DFT results

compound & space group & case & functional & remark & result & experiment \\
\hline
koechlinite (MoBi$_{2}$O$_{6}$) & - & Sb$_{Mo}$ defect & r2SCAN, against HSE06's band edges & - & energy of the defect's acceptor level (E$_{VBM}$ = 0) 0.60 eV; depth of the defect's deepest level from the nearer band edge 0.60 eV & - \\
Ta$_{2}$LaSrO$_{3}$N$_{3}$ & Pc, #7 & - & r²SCAN & - & volume 13.2 Å³ per atom & - \\
Ag2Ga2SeS3 & C2 & Sb on S's site & the study of a defect (r2SCAN, against HSE06's band edges) & - & defect formation energy at mid-gap under the most favorable growth conditions 1.19 eV; formation energy of the defect on its preferred site (Fermi level at midgap, most favourable chemical potentials) 1.19 eV & - \\
LuSnF7 & P21/c & - & HSE06 & - & calculated bandgap 7.46 eV & - \\
orthorhombic perovskite ZrCaO$_{3}$(001) surface & - & - & r2SCAN+U & - & specific surface energy 1.30 J/m^2 & - \\
Mn$_{5}$GeSi$_{2}$ & Cmcm, #63 & - & r2SCAN+rVV10 & - & mass per unit volume 6.48 g cm⁻³; energy above the convex hull of competing phases 4 meV atom⁻¹; cohesive energy (E$_{coh}$) 4.21 eV/atom; N(E$_{F}$) 0.33 per eV per atom & - \\
Na2ZnNb(PO4)3 & Cc & - & HSE06 & - & calculated bandgap 4.05 eV & - \\
pyrochlore Cd$_{2}$Sb$_{2}$O$_{7}$(211) surface & - & - & r²SCAN & may be polar & specific surface energy 1.75 J/m^2 & - \\
stillwellite-type BaBAsO$_{5}$ & - & - & r²SCAN & - & volume 13.8 Å³ per atom & BaBAsO5 (P31): volume 13.54 Å³/atom (diffraction) \\
IrIn$_{32}$Hg$_{7}$Se$_{24}$(100) surface & P1, #1 & - & r2SCAN+rVV10 & - & specific surface energy 0.41 J/m^2 & - \\
AlGa$_{7}$P$_{8}$ & F$\bar{4}$3m, #216 & - & the study of doping limits (r2SCAN, against HSE06's band edges) & - & CBM energy minus n-type Fermi-level pinning energy -0.21 eV; p-type pinning level E$_{pin}$ − E$_{VBM}$ -0.46 eV & - \\
Ta$_{3}$InO$_{9}$ & P2$_{1}$/m, #11 & F$_{O}$ defect & a hydrogen-like model (on r2SCAN's band mass) & a hydrogen-like estimate & donor level below the CBM (HSE06) 0.00 eV; HSE06 ionization energy of the deepest defect level, measured from the nearer band edge 0.00 eV & - \\
calcite-type InBO$_{3}$ & - & - & r2SCANh & - & calculated bandgap 4.57 eV & band gap 5.4 eV (powder) \\
CoFeB(131) surface & Fmmm, #69 & - & r²SCAN & - & ΔE_H* (r2SCAN) -0.64 eV; CH$_{3}$ adsorption energy (r2SCAN) 0.35 eV; r2SCAN adsorption energy of H relative to that of CH$_{3}$ -0.99 eV & - \\
ZnFe$_{2}$ & P$\bar{3}$m1, #164 & - & r²SCAN & - & volume 12.1 Å³ per atom & - \\
Sn$_{8}$Mn$_{11}$(001) surface & Pnma, #62 & - & r²SCAN & - & specific surface energy 0.78 J/m^2 & - \\
HfNi4Au & F-43m & - & PBEsol & - & formation energy -0.47 eV/atom & - \\
AlGaSb$_{2}$ & R3m, #160 & Cd$_{Ga}$ defect & the study of a defect (r2SCAN, against HSE06's band edges) & - & defect formation energy at mid-gap under the most favorable growth conditions 0.24 eV; formation energy of the defect on its preferred site (Fermi level at midgap, most favourable chemical potentials) 0.24 eV & - \\
AlFeSc & Amm2, #38 & - & r²SCAN & - & particle elongation (Gibbs–Wulff construction) 1.11; flatness of the Wulff polyhedron 1.02; weighted surface energy of the Wulff shape 1.754 J/m^2; formation energy ΔE$_{f}$ for a 5 nm crystallite -0.148 eV/atom; equilibrium crystal shape (ECS) sphericity Ψ 0.96 & - \\
TiNd$_{3}$Sb$_{5}$(11$\bar{2}$0) surface & P6$_{3}$/mcm, #193 & - & r²SCAN & - & electron work function 3.59 eV & - \\
NaPO3NH3 & P63 & - & r²SCAN & - & magnetization M 0.00 μ_B/atom & - \\
MoBe8Sn4Si3As16 & I-4 & - & r²SCAN & - & formation energy -0.20 eV/atom & - \\
Zr$_{4}$BN$_{3}$ & Cmcm, #63 & - & r²SCAN & - & magnetization M 0.00 μ_B/atom & - \\
Ir$_{5}$RhV$_{2}$ & P4/mmm, #123 & - & r²SCAN & - & formation energy -0.52 eV/atom & - \\